Simulation summary

compound  symmetry  system  theory  remark  result  measured
hexagonal Mn3NiTa2  P63/mmc, hexagonal  -  MACE-MPA-0 (machine-learned potential)  -  Voigt–Reuss–Hill shear modulus 75.33 GPa; modulus of elasticity (Hill average) 202.8 GPa; elastic tensor component C11 331.3 GPa; elastic tensor component C12 202.8 GPa; elastic tensor component C13 134.1 GPa; elastic tensor component C33 370.1 GPa  -
tetragonal OPRuY  P4/nmm, tetragonal  V_O (q = 0) defect, 32-atom supercell, elemental reference states  N12  doubtful: it includes the strain energy of another functional's geometry  defect formation energy 5.2 eV  -
orthorhombic ordered Rb0.6Li0.4I  Immm, orthorhombic  (0 1 0) face, d_slab = 6.1 Å  HISS  -  IP 6.5 eV  -
monoclinic Mg3O5SrZn  Cm, monoclinic  -  LDA  doubtful: it includes the strain energy of another functional's geometry  enthalpy of mixing ΔH_mix from the C2/m end members SrMg4O5 and SrZn4O5 -14.36 meV/atom  -
rhombohedral Cd3MgSeTe3  R3m, rhombohedral  Cd_i (q = 0) defect, 32-atom simulation cell  vdW-DF3-opt2  -  calculated gap between the highest occupied and lowest unoccupied levels 0.000 eV  -
Hf2SSe5Ta  -  sheet  BEEF-vdW  -  work function 5.2 eV  -
Zr6C5  C2/m  (110) surface, 14.2 Å film  PBEsol  -  DOS within ~0.2 eV of E_F 0.389 states/eV per atom  -
monoclinic Al3Ge2NiRu4  C2/m, monoclinic  -  PBEsol  -  ΔE_f -0.6 eV/atom  -
trigonal Hf2N3Sc  P-3m1, trigonal  (10-10) face, d_slab = 13.7 Å  PBEsol  -  work function 4.2 eV  -
tetragonal In3N6Sc2Y  P4/mmm, tetragonal  Sr_Y defect, site fraction 1/4  PBEsol  -  substitutional energy 4.3 eV  -
monoclinic Se7Ta2TeW2  Pm, monoclinic  Nb_Ta defect (next to 6 Se), 12.5% Nb substitution  r2SCAN+D3(BJ)  -  DOS within ~0.4 eV of E_F 0.421 states/eV per atom  -
orthorhombic CdF4Ni  Cmmm, orthorhombic  -  PET-OMat-S (machine-learned potential)  without LO-TO splitting  highest phonon wavenumber at q = 0 (without LO–TO splitting) 476 cm⁻¹  -
orthorhombic Ge2SiTi5  Fmmm, orthorhombic  Bi_Si defect, site fraction 1/4  r2SCAN  -  substitutional energy 0.9 eV  -
cubic AlCr  Fd-3m, cubic  -  PBEsol  -  largest atomic spin magnetic moment 1.297 Bohr magnetons  -
orthorhombic InTe (indium monotelluride)  Pnnm, orthorhombic  -  r2SCAN  -  average volume per atom 30 Å³/atom  InTe (Fm-3m): volume = 29.22 Å³/atom (diffraction)
Cd3ZnSe2Te2  Pmm2  neutral Te interstitial, 32-atom cell  HSE06  -  max. displacement of host atoms 1.474 Å  -
tetragonal In3Zn2  P4/mbm, tetragonal  (1 0 0) face, d_slab = 14.4 Å  HSE06  doubtful: it includes the strain energy of another functional's geometry  E_surf 0.5 J m⁻²  -
tetragonal Cl4FeLi  I-4, tetragonal  (1 0 0) face, d_slab = 11.1 Å  HSE03  -  IP 8.9 eV  -
triclinic CdHgSeTe  P1, triclinic  Cl_Te defect (site 2 of 3), site fraction 1/9  HSE06  -  calculated maximum bandgap in the neighbourhood of the Fermi energy 0.442 eV; calculated gap between the highest occupied and lowest unoccupied levels 0.000 eV  -
cubic CaF6NiRb2  Fm-3m, cubic  Ca_Rb (q = 0) defect, 30-atom supercell, elemental reference states  r2SCAN  -  defect formation energy 0.1 eV  -
CdCoOS  -  (100) film, about 11 Å thick (on the ordered crystal's own axes), with Pb for the outermost Cd  HSE06  doubtful: the cells may differ in a second way, such as a distortion that only some of them made, so their differences needn't come from the stated change  largest atomic spin magnetic moment 2.544 Bohr magnetons  -
Al8As7Sb  Cm  neutral O interstitial, 48-atom cell, from the pure elements  r2SCAN  -  defect formation energy -1.7 eV  -
cubic Co4Hf3In4Ni4Zr  P-43m, cubic  -  BEEF-vdW  doubtful  ΔE_f -0.3 eV/atom  -
triclinic Cu3K2O12Se4  P-1, triclinic  -  HISS  doubtful  calculated maximum bandgap in the neighbourhood of the Fermi energy 4.230 eV  -
monoclinic CaSb3  C2/m, monoclinic  O_i (q = 0) defect, 32-atom host supercell, Sb-rich regime  r2SCAN+D3(BJ)-ATM  doubtful: it includes the strain energy of another functional's geometry  defect formation energy -3.0 eV  -
Sr3CaAl8  Cm  neutral Al vacancy (site 1 of 4), 36-atom cell, from the pure elements  PET-OMAD-S (machine-learned potential)  -  defect formation energy 1.4 eV  -
orthorhombic CoF3Na  Cmcm, orthorhombic  (1 1 0) face, d_slab = 11.4 Å  PBEsol  doubtful: the cell isn't fully relaxed  magnetization M 0.6 μB/atom  -
monoclinic K2MgSSe3Zr  Pm, monoclinic  -  PBEsol  -  calculated band gap 0.9 eV  -
BaCoTe2O8  C2/m  (100) surface, 4.2 Å film  r2SCAN  -  E_surf 0.7 J m⁻²  -
Co2Ag2Cu  C2/m  -  PBEsol  -  lowest optical phonon frequency at Γ (imaginary shown as negative) 104.8 cm⁻¹  -
monoclinic Br6CuZr  C2, monoclinic  V_Br (q = 0) defect (next to 1 Cu), 32-atom simulation cell  HISS  -  net spin magnetisation per cell 3 Bohr magnetons; largest atomic spin magnetic moment 0.593 Bohr magnetons  -
trigonal In3SSe2  P3m1, trigonal  In_Se (q = 0) defect (site 4 of 4), 48-atom simulation cell  r2SCAN+D3(BJ)  -  average displacement of first-nearest-neighbor atoms away from the defect site -0.077 Å; max. displacement of host atoms 0.077 Å  -